First-principles data

We ran LDA on polar o-HfO2 co-doped on the cation sublattice with Y (3.12%) and Nb (3.12%) (stress-free, one quasi-random Hf30YNbO64 cell) (remark: not checked against measurements) and found that its cell parameter a is 5.187 angstrom, its lattice parameter b is 4.983 angstrom and its c is 5.003 angstrom.
We ran PBEsol on rock salt AlN with Hf on 6.25% of the cation sites and compensating vacancies on 2.08% of the cation sites (stress-free, one quasi-random Al44Hf3N48 cell) (remark: not checked against measurements) and found that its cell parameter a is 4.090 angstrom.
We ran r2SCAN+rVV10 on Ga-doped rutile TiO2 with 2 Ga replacing Ti and 1 O vacancy per 8 formula units (lowest arrangement found, (110) film clamped to the lattice of SnO2, space group P1, the ideal rutile cell's axes a ≤ b) (remark: not checked against measurements; for one orientation of the dopants) and found that its lattice parameter along the a axis is 4.543 angstrom, its b is 4.584 angstrom, its lattice constant c is 3.201 angstrom, its cell volume per formula unit is 33.29 Å3 and its largest deviation of α, β or γ from 90° is 2.8 deg.
We ran r2SCAN+rVV10 on polar o-ZrO2 co-doped on the cation sublattice with La (6.25%) and Nb (6.25%) ((001) film at -2% biaxial strain, one quasi-random Zr28La2Nb2O64 cell) (remark: not checked against measurements) and found that its cell parameter a is 5.187 angstrom, its lattice parameter b is 4.995 angstrom and its c is 5.190 angstrom.
When wurtzite AlN with substitutional Hf (4.17% of cations) and substitutional C (4.17% of anions) (stress-free, one quasi-random Al46Hf2C2N46 cell) is calculated with PBEsol (remark: not checked against measurements), the cell parameter a is 3.148 angstrom and the c is 4.965 angstrom.
We ran r2SCAN+rVV10 on vacancy-compensated Mg-doped Pca2₁ HfO2, Mg on 3.12% of cation sites and vacancies on 1.56% of O sites ((001) film at -3% biaxial strain, one quasi-random Hf31MgO63 cell) (remark: not checked against measurements) and found that its cell parameter a is 5.066 angstrom, its lattice parameter b is 4.865 angstrom and its c is 5.158 angstrom.
When vacancy-compensated Yb-doped Pca2₁ HfO2, Yb on 18.8% of cation sites and vacancies on 4.69% of O sites (stress-free, one quasi-random Hf26Yb6O61 cell) is calculated with r2SCAN (remark: not checked against measurements; the polar phase is strongly distorted; a more distorted form of the stress-free polar phase is lower), the cell parameter a is 5.216 angstrom, the lattice parameter b is 5.084 angstrom and the c is 5.134 angstrom.
When polar orthorhombic (Pca21) ZrO2 with Ga on 6.25% of the cation sites and compensating vacancies on 1.56% of the O sites ((111) film at +3% biaxial strain, one quasi-random Zr30Ga2O63 cell) is calculated with r2SCAN+rVV10 (remark: not checked against measurements; the polar phase is strongly distorted), the cell parameter a is 5.313 angstrom, the lattice parameter b is 5.123 angstrom and the c is 5.107 angstrom.
We ran PBEsol on wurtzite Zn0.67Mg0.33O doped with Ga (12.5% of cation sites), charge-compensated by cation vacancies (6.25% of cation sites) (stress-free, one quasi-random Zn23Mg16Ga6O48 cell) (remark: not checked against measurements) and found that its cell parameter a is 3.255 angstrom and its c is 5.107 angstrom.
Measurements on PdAl (Pm-3m) find a = 3.036 Å (β). When B2 PdAl (Pm-3m) is calculated with PBEsol, the unit-cell edge length a is 3.043 angstrom.
We ran r2SCAN+rVV10 on magnesium-doped wurtzite ZnO (50% of cation sites) with dopants only in alternate basal planes (stress-free, Zn24Mg24O48 cell) (remark: not checked against measurements) and found that its cell parameter a is 3.254 angstrom and its c is 5.109 angstrom.
We ran r2SCAN on h-BN-like Al0.67Sc0.33N with 8.33% La substitution on the cation sublattice, layers constrained to be planar (clamped to the wurtzite phase's (0001) plane at 0% biaxial strain, one quasi-random Al28Sc16La4N48 cell) (remark: not checked against measurements) and found that its cell parameter a is 3.334 angstrom and its c is 4.724 angstrom.
We ran r2SCAN+rVV10 on vacancy-compensated Mn-doped Pca2₁ HfO2, Mn on 6.25% of cation sites and vacancies on 3.12% of O sites (stress-free, one quasi-random Hf30Mn2O62 cell) (remark: not checked against measurements) and found that its cell parameter a is 5.223 angstrom, its lattice parameter b is 5.011 angstrom and its c is 5.071 angstrom.
We ran LDA on rock-salt AlN co-doped with 12.5 at.% Ca and 12.5 at.% Zr (cation basis) (stress-free, one quasi-random Al36Ca6Zr6N48 cell) (remark: not checked against measurements) and found that its cell parameter a is 4.213 angstrom.
When Zr-doped rocksalt Al0.75Sc0.25N with Zr on 6.25% of cation sites and charge-compensating cation vacancies on 2.08% (stress-free, one quasi-random Al32Sc12Zr3N48 cell) is calculated with LDA (remark: not checked against measurements), the cell parameter a is 4.182 angstrom.
When B1-phase Al0.67Sc0.33N with Y occupying 2.08% of cation sites (stress-free, one quasi-random Al31Sc16YN48 cell) is calculated with r2SCAN+rVV10 (remark: not checked against measurements), the cell parameter a is 4.236 angstrom.
We ran LDA on beryllium- and tin-codoped wurtzite AlN, with 12.5% and 12.5% of cation sites occupied, respectively (stress-free, one quasi-random Al36Be6Sn6N48 cell) (remark: not checked against measurements) and found that its cell parameter a is 3.107 angstrom and its c is 4.973 angstrom.
When Zr-substituted rutile TiO2 (6 Zr_Ti per 8-f.u. cell) (one quasi-random cell, stress-free, space group Cm, the ideal rutile cell's axes a ≤ b) is calculated with r2SCAN+rVV10 (remark: not checked against measurements), the lattice parameter along the a axis is 4.799 angstrom, the b is 4.799 angstrom, the lattice constant c is 3.181 angstrom, the cell volume per formula unit is 36.63 Å3 and the largest deviation of α, β or γ from 90° is 0.4 deg.
When the 180° domain wall on (10-10) in wurtzite Ga0.954B0.046N (the zigzag inversion boundary IDB*, one random arrangement of 216 sites) is calculated with r2SCAN+rVV10, the a (single domain) is 3.148 angstrom and the single-domain lattice parameter c is 5.130 angstrom.
When Al0.75Sc0.25N (wurtzite), La content 8.33% of cation sites (stress-free, one quasi-random Al32Sc12La4N48 cell) is calculated with HSE06 (remark: not checked against measurements), the cell parameter a is 3.295 angstrom and the c is 5.089 angstrom.
When sphalerite-structure AlN:(Ca,Hf) with 25 at.% Ca and 25 at.% Hf relative to all cations (stress-free, one quasi-random Al24Ca12Hf12N48 cell) is calculated with r2SCAN (remark: not checked against measurements), the cell parameter a is 4.727 angstrom.
We ran PBEsol on (Na, Al) co-doped layered hexagonal ZnO with 16.7% Na and 16.7% Al on the cation sites, layers held flat (stress-free, one quasi-random Zn32Na8Al8O48 cell) (remark: not checked against measurements) and found that its cell parameter a is 3.464 angstrom and its c is 4.353 angstrom.
As measured, Pd2B (Pnnm) has a = 4.692, b = 5.127, c = 3.11 Å (diffraction, on the paper's own axes). When Pd2B (Pnnm) is calculated with r2SCAN, the unit-cell edge length a is 4.7089 angstrom, the b is 5.1364 angstrom and the lattice constant c is 3.1474 angstrom.
We ran LDA on polar orthorhombic (Pca21) HfO2 with N on 3.12% of the anion sites and F on 3.12% of the anion sites (stress-free, Hf32O60N2F2 cell) (remark: not checked against measurements) and found that its cell parameter a is 5.182 angstrom, its lattice parameter b is 4.984 angstrom and its c is 5.014 angstrom.
When (Zn, Hf) co-doped layered hexagonal GaN with 12.5% Zn and 12.5% Hf on the cation sites, layers held flat (stress-free, one quasi-random Ga36Zn6Hf6N48 cell) is calculated with PBEsol (remark: not checked against measurements), the cell parameter a is 3.368 angstrom and the c is 4.715 angstrom.
We ran r2SCAN on Al0.75Sc0.25N (wurtzite), Y content 16.7% of cation sites (stress-free, one quasi-random Al28Sc12Y8N48 cell) (remark: not checked against measurements) and found that its cell parameter a is 3.354 angstrom and its c is 5.079 angstrom.
We ran r2SCAN+rVV10 on B1-phase GaN with Dy occupying 33.3% of cation sites (stress-free, one quasi-random Ga32Dy16N48 cell) (remark: not checked against measurements) and found that its cell parameter a is 4.572 angstrom.
When vacancy-compensated Sb-doped Pca2₁ Hf0.5Zr0.5O2, Sb on 6.25% of cation sites and vacancies on 1.56% of O sites (stress-free, one quasi-random Hf15Zr15Sb2O63 cell) is calculated with PBEsol (remark: not checked against measurements), the cell parameter a is 5.268 angstrom, the lattice parameter b is 5.044 angstrom and the c is 5.076 angstrom.
When magnesium- and silicon-codoped wurtzite AlN, with 16.7% and 16.7% of cation sites occupied, respectively ((0001) film at +2% biaxial strain, one quasi-random Al32Mg8Si8N48 cell) is calculated with r2SCAN (remark: not checked against measurements), the cell parameter a is 3.183 angstrom and the c is 4.928 angstrom.
When sphalerite-structure AlN:(Zn,Hf) with 8.33 at.% Zn and 8.33 at.% Hf relative to all cations (stress-free, one quasi-random Al40Zn4Hf4N48 cell) is calculated with PBEsol (remark: not checked against measurements), the cell parameter a is 4.438 angstrom.
When LuPt3 (Pm-3m) is measured, a = 4.027 Å (diffraction). When L12 LuPt3 (Pm-3m) is calculated with PBEsol, the unit-cell edge length a is 4.025 angstrom.
When perovskite SrTiO3 with 1 Zr for Ti in 4 formula units ((001) film clamped to the lattice of LaNiO3, space group P4, pseudocubic axes a ≤ b) is calculated with r2SCAN+rVV10 (remark: not checked against measurements; for one orientation of the dopants), the lattice parameter along the a axis is 3.806 angstrom, the b is 3.806 angstrom, the lattice constant c is 4.114 angstrom, the cell volume per formula unit is 59.58 Å3 and the mean angle subtended at a shared anion by adjacent octahedral cations is 165.4 deg.